Ga substituting for In in Ba2InSbO6 (Fm-3m) (1 in 4) was studied in r2SCAN meta-GGA, where its lattice constant a equals 8.242 Å, its mean distance from the doped site to its 6 nearest neighbours equals 2.070 Å and its change in volume per atom equals -1.929 %.
A Ge substitutional on In (Ge_In) in intermetallic ZnIn₂ (No. 225) (1 of 16 replaced) was studied in r2SCAN meta-GGA, where its lattice constant a equals 6.517 Å, its mean distance from the doped site to its 4 nearest neighbours equals 2.713 Å and its change in volume per atom equals -1.165 %.
A Ti substitutional on Y (Ti_Y) (3-fold site) in intermetallic Y₅Ir₂Pb (No. 69) (1 of 20 replaced) was studied in GGA-PBEsol, where its lattice constant a equals 10.85 Å, its lattice constant b equals 10.87 Å, its lattice constant c equals 13.37 Å, its mean distance from the doped site to its 3 nearest neighbours equals 2.559 Å and its change in volume per atom equals -1.256 %.
An As substitutional on Si (As_Si) in calcium platinum silicide Ca₃Pt₄Si₂ (No. 12) (1 of 6 replaced) was studied in r2SCAN meta-GGA, where its lattice constant a equals 10.60 Å, its lattice constant b equals 4.247 Å, its lattice constant c equals 8.493 Å, its mean distance from the doped site to its 4 nearest neighbours equals 2.567 Å and its change in volume per atom equals 0.702 %.
A Si substitutional on Te (Si_Te) (6-fold site) in Bi2Te3-type In₂Te₃ (No. 166) (1 of 21 replaced) was studied in r²SCAN+D3(BJ), where its lattice constant a equals 4.271 Å, its lattice constant c equals 28.47 Å, its mean distance from the doped site to its 6 nearest neighbours equals 2.916 Å and its change in volume per atom equals -2.804 %.
A Zr substitutional on Ca (Zr_Ca) in calcium manganese ruthenium germanide CaMnRuGe₂ (No. 119) (1 of 5 replaced) was studied in r2SCAN meta-GGA, where its lattice constant a equals 4.015 Å, its lattice constant c equals 10.85 Å, its mean distance from the doped site to its 16 nearest neighbours equals 3.228 Å and its change in volume per atom equals -2.374 %.
Within r2SCAN meta-GGA, Cl substituting for S (site 3 of 3) in a sheet of Pt2S3Se (1 in 18) is found to have a lattice constant a of 3.582 Å, a lattice constant b of 6.202 Å, a height between the outermost atoms of 2.834 Å, a mean distance from the doped site to its 3 nearest neighbours of 2.570 Å and a change in area per atom of 0.237 %.
Li substituting for Pd (site 1 of 3) in PtPd5Ag4 (P4/mmm) (1 in 20) was studied in r2SCAN meta-GGA, where its lattice constant a equals 2.794 Å, its lattice constant c equals 20.19 Å, its mean distance from the doped site to its 12 nearest neighbours equals 2.812 Å and its change in volume per atom equals -0.224 %.
ZnAs₂F₁₂ (No. 2) was studied in rVV10, where its lattice constant a equals 4.901 Å, its lattice constant b equals 5.278 Å and its lattice constant c equals 8.522 Å.
Within r2SCAN meta-GGA, Ru substituting for Bi in SrBi2O6 (P-31m) (1 in 6) is found to have a lattice constant a of 5.514 Å, a lattice constant c of 5.349 Å, a mean distance from the doped site to its 6 nearest neighbours of 1.950 Å and a change in volume per atom of -2.337 %.
An In substitutional on Mg (In_Mg) (site 2 of 2) in Mg₂SnSiAs₄ (No. 82) (1 of 10 replaced) was studied in r2SCAN meta-GGA, where its lattice constant a equals 5.982 Å, its lattice constant c equals 11.49 Å, its mean distance from the doped site to its 4 nearest neighbours equals 2.684 Å and its change in volume per atom equals 0.908 %.
Within r2SCAN meta-GGA, a Ni substitutional on Li (Ni_Li) in lithium barium zirconium sulfide Li₂Ba₂ZrS₅ (No. 12) (1 of 6 replaced) is found to have a lattice constant a of 13.66 Å, a lattice constant b of 4.032 Å, a lattice constant c of 9.437 Å, a mean distance from the doped site to its 4 nearest neighbours of 2.301 Å and a change in volume per atom of -1.618 %.
BaO (P42/mnm) was studied in HSE06 hybrid DFT (remark: doubtful: two programs disagree under PBEsol), where its lattice constant a equals 7.069 Å.
Hf₂Zr₂S₃Se₅ (No. 1) was studied in r²SCAN+D3(BJ), where its lattice constant a equals 3.722 Å, its lattice constant b equals 6.451 Å and its lattice constant c equals 12.71 Å.
Within r2SCAN meta-GGA, a Hg substitutional on Zn (Hg_Zn) in cadmium zinc telluride CdZnTe₂ (No. 156) (1 of 9 replaced) is found to have a lattice constant a of 4.481 Å, a lattice constant c of 7.412 Å, a mean distance from the doped site to its 4 nearest neighbours of 2.852 Å and a change in volume per atom of 1.187 %.
Within GGA-PBEsol, V2AlC MAX phase (P63/mmc) is found to have a lattice constant a of 2.878 Å and a lattice constant c of 13.02 Å. Experiment gives it a = 2.91, c = 13.19 Å (MAX phase).
the cadmium arsenide CdAs₂ (No. 98) was studied in r2SCAN meta-GGA, where its lattice constant a equals 8.051 Å and its lattice constant c equals 4.707 Å. When CdAs2 (I4122) is measured, a = 7.954, c = 4.678 Å.
A Ge substitutional on N (Ge_N) in beta-SrCN₂ (1 of 16 replaced) was studied in r2SCAN meta-GGA, where its lattice constant a equals 4.060 Å, its lattice constant c equals 15.19 Å, its mean distance from the doped site to its nearest neighbour equals 1.799 Å and its change in volume per atom equals 5.083 %.
Within r2SCAN meta-GGA, GaAl₆P₂As₅ (No. 44) is found to have a lattice constant a of 3.973 Å, a lattice constant b of 3.973 Å and a lattice constant c of 39.31 Å.
the cesium magnesium thallium chloride CsMgTlCl₆ (No. 149) was studied in HSE06 hybrid DFT, where its lattice constant a equals 6.684 Å, its lattice constant c equals 7.837 Å, its density equals 3.145 g/cm³, its mean distance to the nearest neighbour equals 2.640 Å and its shortest distance between two atoms equals 2.521 Å.
Within r2SCAN meta-GGA, a Co substitutional on Pd (Co_Pd) (10-fold site) in calcium palladium antimonide Ca₂Pd₆Sb (No. 12) (1 of 24 replaced) is found to have a lattice constant a of 9.835 Å, a lattice constant b of 5.696 Å, a lattice constant c of 6.278 Å, a mean distance from the doped site to its 10 nearest neighbours of 2.778 Å and a change in volume per atom of -0.427 %.
Within r2SCAN meta-GGA, intermetallic BaAg₂Sn₃ (No. 191) is found to have a lattice constant a of 6.381 Å and a lattice constant c of 4.599 Å.
intermetallic Ca₃Mg₇In₄ (No. 2) was studied in r2SCAN meta-GGA, where its lattice constant a equals 4.777 Å, its lattice constant b equals 8.952 Å and its lattice constant c equals 9.401 Å.
Ru substituting for Fe in Mn2FeNi (P4/mmm) (1 in 8) was studied in r2SCAN meta-GGA, where its lattice constant a equals 2.888 Å, its lattice constant c equals 5.853 Å, its mean distance from the doped site to its 8 nearest neighbours equals 2.538 Å and its change in volume per atom equals 1.346 %.
Cs2WO2F4 (C2/m) was studied in r2SCAN meta-GGA, where its lattice constant a equals 11.07 Å, its lattice constant b equals 6.216 Å and its lattice constant c equals 5.007 Å.
the hafnium nickel germanide HfNi₃Ge₂ (No. 194) was studied in r2SCAN meta-GGA, where its lattice constant a equals 4.042 Å, its lattice constant c equals 11.29 Å, its density equals 10.39 g/cm³, its mean distance to the nearest neighbour equals 2.456 Å and its shortest distance between two atoms equals 2.368 Å.
Within r2SCAN meta-GGA, a Mn substitutional on Co (Mn_Co) in PdCoO₂ delafossite (1 of 7 replaced) is found to have a lattice constant a of 2.833 Å, a lattice constant c of 17.88 Å, a mean distance from the doped site to its 6 nearest neighbours of 1.913 Å and a change in volume per atom of 1.209 %.
Within r2SCAN meta-GGA, an Ir substitutional on Ni (Ir_Ni) in L12 MnNi₃ (1 of 24 replaced) is found to have a lattice constant a of 3.562 Å, a mean distance from the doped site to its 12 nearest neighbours of 2.551 Å and a change in volume per atom of 1.191 %.
A Ga substitutional on Ge (Ga_Ge) (site 3 of 12) in Ge₃Si (No. 6) (1 of 24 replaced) was studied in r2SCAN meta-GGA, where its lattice constant a equals 6.848 Å, its lattice constant b equals 3.954 Å, its lattice constant c equals 13.03 Å, its mean distance from the doped site to its 4 nearest neighbours equals 2.411 Å and its change in volume per atom equals 0.058 %.
GeSiO₄ (No. 65) was studied in HSE06 hybrid DFT, where its lattice constant a equals 6.038 Å, its lattice constant b equals 6.107 Å, its lattice constant c equals 2.763 Å, its density equals 5.369 g/cm³, its mean distance to the nearest neighbour equals 1.800 Å and its shortest distance between two atoms equals 1.788 Å.
Within r²SCAN+rVV10, W₂Mo₂STe₇ (No. 1) is found to have a lattice constant a of 3.489 Å, a lattice constant b of 6.042 Å and a lattice constant c of 14.54 Å.
Within r2SCAN meta-GGA, Nb substituting for Mo (site 1 of 3) in WMo7 (R-3m) (1 in 28) is found to have a lattice constant a of 8.929 Å, a lattice constant c of 10.94 Å, a mean distance from the doped site to its 8 nearest neighbours of 2.752 Å and a change in volume per atom of 0.370 %.